r2SCAN meta-GGA run on Si7Ge (No. 215), biaxial ε∥ = +1.2%, (001) plane finished: calculated min. direct gap = 0.504 eV
SevenNet-0 (machine-learned potential) run on niobium arsenide (No. 109) (remark: without LO-TO splitting) finished: ω_max(Γ) = 217 1/cm [experiment: highest zone-centre phonon 275 cm⁻¹ (body-centred tetragonal, non-centrosymmetric (C4v), single crystal, 300 K, Raman spectroscopy)]
rev-vdW-DF2 run on Sc2Ge2Te5 (No. 164), biaxial ε∥ = -1.2%, (0001) plane finished: volume = 28.1 Å3/atom
DFT (PBEsol) run on YScO3 (Pm-3m) finished: volume = 12.5 Å3/atom
DFT (PBE) run on RuPt4 (No. 139) finished: unit-cell parameter a = 2.767 angstrom, length of lattice vector c = 19.88 angstrom, theoretical density = 19.22 g/cm³, average nearest-neighbor distance = 2.734 angstrom, shortest bond length from Pt to its first coordination sphere = 2.712 angstrom, distance from platinum to the furthest atom in its first coordination sphere = 2.845 angstrom
PW91 run on Co4Pt2TiNiAl8 (No. 44), biaxial ε∥ = +3%, (001) plane finished: mean density of states in a window of roughly ±0.4 eV centred on EF = 0.551 states/eV per atom
DFT (PBEsol) run on MgCdZn6O8 (No. 8), ε_biax = +1% in the (001) plane, all other strains zero finished: electron band mass = 0.14 m_e
DFT (PBEsol) run on cobalt monosilicide (No. 225) finished: volume = 12.2 Å3/atom
r2SCAN meta-GGA run on CoCu (No. 187), biaxial ε∥ = -2.4%, (11-20) plane finished: magnetization M = 0.88 μB per atom
DFT (PBE) run on Cs4SnS4 (P-43m), -0.75% uniaxial strain along [110] finished: E(ε) − E(0) = 0.108 meV per atom, σ_uniaxial (tensile > 0) = -0.091 GPa
DFT (PBE) run on Li4OS (No. 215) finished: electron band mass = 0.44 m_e
GFN1-xTB (tight binding) run on GeSi3C3Sn (No. 156), 4.5 GPa finished: volume = 13.7 Å3/atom